Relaxed structures from a DFT study of Fe on Cd's site in CdS (P63mc)

They can include metastable forms and reference structures, such as a clean host or a free molecule. Learned potentials proposed many of the starting structures, and made any amorphous part.

A periodic cell (Cd23FeS24, charge -2, net moment 4 μB), relaxed in DD-RSH-CAM:
48
Lattice="8.2872 0 -6.7361 -4.1436 7.1769 -6.7361 4.1436 7.1769 6.7361" pbc="T T T"
Cd 4.155 4.794 -10.118
S 4.116 4.766 -7.578
S 2.04 8.371 -7.586
S 6.194 8.353 -7.592
Cd 6.201 5.954 -6.76
Cd 2.049 5.971 -6.741
Cd 4.125 9.554 -6.723
Cd 8.27 9.55 -6.743
S 8.294 2.407 -4.331
S 4.148 2.397 -4.189
S -2.042 5.989 -4.178
S 2.072 5.984 -4.198
S 6.228 5.992 -4.218
S 0.014 9.58 -4.215
S 4.156 9.579 -4.191
S 8.31 9.573 -4.2
S 6.232 13.171 -4.217
Cd 2.071 1.214 -3.351
Cd 6.245 1.216 -3.389
Cd 4.158 4.802 -3.38
Cd 8.296 4.778 -3.387
Cd -2.079 8.405 -3.394
Cd 2.079 8.379 -3.375
Cd 6.236 8.381 -3.378
Cd 4.163 11.979 -3.376
Cd 0.019 4.769 -3.342
S 8.285 4.772 -0.851
S 1.951 1.22 -0.8
S -0.014 4.672 -0.782
S 4.133 4.781 -0.84
S 2.047 8.333 -0.839
S 6.235 8.365 -0.843
S 10.459 8.418 -0.8
S -0.01 11.942 -0.839
S 4.114 11.965 -0.842
Fe -0.003 2.389 -0.016
Cd 4.099 2.382 -0.019
Cd 2.05 5.95 0.016
Cd 6.208 5.97 -0.003
Cd 10.354 5.987 -0.023
Cd 4.131 9.552 -0.041
Cd 8.306 9.552 0.005
Cd 2.048 13.155 0.013
S 6.235 6.003 2.539
S 4.164 9.578 2.493
S 2.085 6.003 2.559
Cd 4.166 4.793 3.357
Cd 2.105 8.402 3.381

A periodic cell (Cd23FeS24, charge +3, net moment 3 μB), relaxed in DD-RSH-CAM with forces of up to 0.16 eV/Å left:
48
Lattice="8.2872 0 -6.7361 -4.1436 7.1769 -6.7361 4.1436 7.1769 6.7361" pbc="T T T"
Cd 4.141 4.787 -10.105
S 4.122 4.798 -7.568
S 2.057 8.396 -7.593
S 6.209 8.362 -7.593
Cd 4.168 2.43 -6.695
Fe 8.283 2.401 -6.718
Cd -2.101 5.993 -6.693
Cd 2.064 6.009 -6.726
Cd 6.2 5.972 -6.749
Cd 4.142 9.58 -6.734
Cd 8.285 9.552 -6.726
Cd 6.246 13.16 -6.748
S 8.292 2.405 -4.377
S 4.135 2.403 -4.162
S -2.056 5.984 -4.164
S 2.056 5.992 -4.183
S 6.21 6 -4.214
S 0.01 9.585 -4.214
S 4.149 9.585 -4.192
S 8.308 9.57 -4.183
S 6.226 13.165 -4.214
Cd 2.044 1.225 -3.357
Cd 6.215 1.196 -3.392
Cd 0.007 4.762 -3.353
Cd 4.14 4.809 -3.37
Cd 8.28 4.811 -3.398
Cd -2.053 8.389 -3.391
Cd 2.071 8.385 -3.363
Cd 6.223 8.385 -3.363
Cd 0.017 11.966 -3.367
Cd 4.155 11.98 -3.367
S 8.311 4.8 -0.86
S 1.915 1.288 -0.761
S 0.005 4.615 -0.76
S 4.157 4.807 -0.83
S 2.061 8.339 -0.822
S 6.261 8.394 -0.822
S 10.515 8.476 -0.761
S 0.012 11.946 -0.831
S 4.116 12.006 -0.825
Cd 4.148 9.579 -0.051
Cd 4.133 2.418 -0.014
Cd 2.087 5.958 0.043
Cd 6.238 5.992 0.005
S 4.151 9.587 2.488
S 2.084 6.009 2.579
S 6.226 6.012 2.554
Cd 2.109 8.408 3.374
